Calculated properties

compound  symmetry  system  experiment  theory  remark  formation energy [eV per atom]
Hf2TiO6  P-3m1  -  -  optB88-vdW  doubtful: it includes the strain energy of another functional's geometry  -3.57
Cu2ScGaO4  P-3m1  -  -  DFT-LDA  -  -2.06
HfO6Pb2Zr  Amm2, No. 38  -  -  MACE-MPA-0 (machine-learned potential)  -  -2.66
fluorite-type nickel disilicide  -  -  formation enthalpy = -20.7 kcal/mol (CaF2 type)  RPBE  -  -0.27
Tl6TaNbO8  Amm2  -  -  WC  doubtful: it includes the strain energy of another functional's geometry  -1.49
Cs2CoAsI  Ima2  -  -  PET-OMat-S (machine-learned potential)  -  -0.44
CdGe2O6Zn  R3, No. 146  -  -  DFT (PBEsol)  doubtful: it includes the strain energy of another functional's geometry  -1.59
ZrSiSe4  Cmmm  -  -  DFT-LDA  -  -0.66
AlInO3  Cm, No. 8  -  -  DFT (PBE)  doubtful: it includes the strain energy of another functional's geometry  -2.09
AuCl6LiTa  R3, No. 146  -  -  MS2  doubtful: it includes the strain energy of another functional's geometry  -1.08
RuOS  Cmmm  -  -  DFT (PBEsol)  -  -0.69
Hg2SeTe  R3m, No. 160  -  -  SevenNet-l3i5 (machine-learned potential)  -  -0.18
Ba2NbO6Ru  P4/mmm, No. 123  -  -  DFT (PBE)  -  -2.37
In4Te2SeS  P3m1  P3m1 order with 12% unlike pairs  -  PBE+D4  doubtful: it includes the strain energy of another functional's geometry  -0.37
MnSiTi  Pnma, No. 62  -  -  DFT (PBE)  -  -0.65
ZrTaVSi6  P2  -  -  r2SCAN+rVV10  doubtful: it includes the strain energy of another functional's geometry  -0.46
CGe2Si  Cm, No. 8  -  -  TPSS  doubtful: it includes the strain energy of another functional's geometry  0.33
spinel cadmium gallate  Fd-3m, No. 227  -  formation enthalpy = -1356 kJ/mol (298 K, Kubaschewski's thermochemical tables)  DFT-LDA  -  -1.88
HgMgSe2  P3m1, No. 156  -  -  DFT (PBEsol)  -  -0.69
lithium indium diselenide  I4/mcm, No. 140  -  -  DFT (r2SCAN)  -  -0.87
Ag5CuSn2  Pmm2, No. 25  -  -  LAK  doubtful: it includes the strain energy of another functional's geometry  0.14
Ge3Si5  C2/c  -  -  PW91  doubtful: it includes the strain energy of another functional's geometry  0.02
GePt4Si3  Pm, No. 6  -  -  WC  doubtful: it includes the strain energy of another functional's geometry  -0.63
Ag3Sn2Zn3  Pmm2, No. 25  -  -  DFT (PBEsol)  doubtful: it includes the strain energy of another functional's geometry  0.04